First-principles data

1. diiron arsenide (P4/nmm): AM05 longitudinal speed of sound 5.29 km/s, transverse speed of sound 2.37 km/s, Debye temperature 342 K; vs measured: Debye temperature = 296 K (polycrystal, calorimetric, low-temperature specific heat)
2. KV4O10 (Cmcm): SCAN magnetic moment 0.1 μB per atom
3. B6P (R-3m): revPBE volume 9 Å³ per atom
4. α-TiPt: HSE06 spin moment of Ti 0.43 μB
5. barium iron selenide (BaFe2Se3) (Pnma): optB88-vdW spin moment of Fe 2.37 μB; vs measured: ordered moment = 2.75 μB (for Fe, at 5 K, by neutron diffraction, on a powder)
6. chalcopyrite AgFeSe2 (I-42d): r2SCAN spin moment of Fe 3.46 μB
7. calcite calcium carbonate (R-3c): BLYP elastic constant C33 81.6 GPa, elastic constant C44 31.2 GPa, elastic constant C66 44.1 GPa; vs measured: C33 = 84.94 GPa (calcite, single crystal, 348 K), C44 = 35 GPa (calcite, single crystal), C66 = 43.3 GPa (calcite, single crystal)
8. CsTa3O6(SeO3)2 (P-3m1), on the r2SCAN structure: G₀W₀@PBE theoretical band gap 4.5 eV
9. hardystonite (Ca2ZnSi2O7): RPBE lattice constant a 7.989 Å, lattice constant c 5.134 Å; vs measured: a = 7.87, c = 5.01 Å (melilite type, tetragonal)
10. pyrochlore yttrium dititanate (Fd-3m): revTPSS bulk modulus 193 GPa; vs measured: bulk modulus = 204 GPa (high-pressure X-ray diffraction)
11. Pr-Pt compound PrPt (Pnma): vdW-DF3-opt2 volume 24 Å³ per atom
12. orthorhombic BeSiN2 (Pna21): LAK isotropic shear modulus 194 GPa, isotropic Young's modulus 455 GPa, isotropic Poisson's ratio 0.172, elastic constant C11 531 GPa, elastic constant C12 115 GPa, elastic constant C13 71.1 GPa
13. delta-MoN (P63mc): r2SCAN0 spin moment of Mo 0.65 μB
14. Na2Be4(B2O5)(BO3)2 (P1): revTPSS lattice constant a 8.882 Å, lattice constant b 12.853 Å, lattice constant c 15.323 Å, cell angle α 89.98 degrees, cell angle β 89.97 degrees, cell angle γ 69.71 degrees
15. m-lanthanum vanadate: LDA formation energy -3.3 eV per atom
16. 2H-molybdenum diselenide (P63/mmc): vdW-DF-cx volume 20 Å³ per atom
17. beta-triniobium octabromide: PBE0 (remark: in its own antiferromagnetic order) magnetic moment 0.0 μB per atom
18. full-Heusler Ru2TiGe: revPBE+D3 formation energy -0.8 eV per atom
19. rhombohedral tetracesium lead hexabromide: r2SCAN+D3 (remark: the highest polar mode's) TO phonon at Γ 106 cm⁻¹
20. calcite-type gallium borate: LDA theoretical band gap 4.6 eV
21. osmium diselenide (Pa-3): r2SCAN formation energy -0.3 eV per atom; vs measured: formation enthalpy = -136 kJ/mol (powder, 298 K, torsion effusion decomposition pressures)
22. hafnium tin carbide MAX phase: rev-vdW-DF2 isotropic shear modulus 89.4 GPa, isotropic Young's modulus 223 GPa, isotropic Poisson's ratio 0.245, elastic constant C11 250 GPa, elastic constant C12 68.7 GPa, elastic constant C13 106 GPa; vs measured: Young's modulus = 237 GPa
23. B20 manganese monosilicide (P213): rev-vdW-DF2 formation energy -0.5 eV per atom; vs measured: formation enthalpy = -60.7 kJ/mol (298 K)
24. thallium vanadium sulfide (I-43m): SCAN theoretical band gap 2.2 eV; vs measured: band gap = 1.76 eV (cubic, photoconductivity)
25. Zn2SiO4 (R-3): BLYP volume 13 Å³ per atom; vs measured: volume = 12.46 Å³/atom (diffraction)
26. EuTiO3 (Pm-3m): rev-vdW-DF2 isotropic shear modulus 106 GPa, isotropic Young's modulus 267 GPa, isotropic Poisson's ratio 0.262, elastic constant C11 351 GPa, elastic constant C12 105 GPa, elastic constant C13 105 GPa; vs measured: Young's modulus = 280 GPa (from the resonant ultrasound elastic moduli of Li et al.), C11 = 307.2 GPa (cubic perovskite, single crystal, 288 K, resonant ultrasound spectroscopy), C12 = 107.1 GPa (at 288 K, by resonant ultrasound spectroscopy, on a single crystal)
27. CdCl2-type nickel iodide (R-3m): PBE+D3 lattice constant a 3.903 Å, lattice constant c 18.812 Å; vs measured: a = 3.892 Å (CdCl2 type)
28. Sm2Ti2O5S2 (I4/mmm): PBEsol lattice constant a 3.800 Å, lattice constant c 22.849 Å; vs measured: a = 3.819, c = 22.964 Å (diffraction)
29. α-cesium lead chloride: PBE formation energy -1.6 eV per atom
30. B2 RhAl (Pm-3m): LDA volume 13 Å³ per atom
31. hcp dysprosium: PBE+D3 longitudinal speed of sound 2.93 km/s, transverse speed of sound 1.72 km/s, Debye temperature 182 K; vs measured: longitudinal speed of sound = 2.96 km/s (298 K), transverse speed of sound = 1720 m/s, Debye temperature = 183 K (low-temperature limit)
32. Cu6Sn5 (C2/c): r2SCAN+rVV10 elastic constant C33 154 GPa, elastic constant C44 39.2 GPa, elastic constant C66 44.1 GPa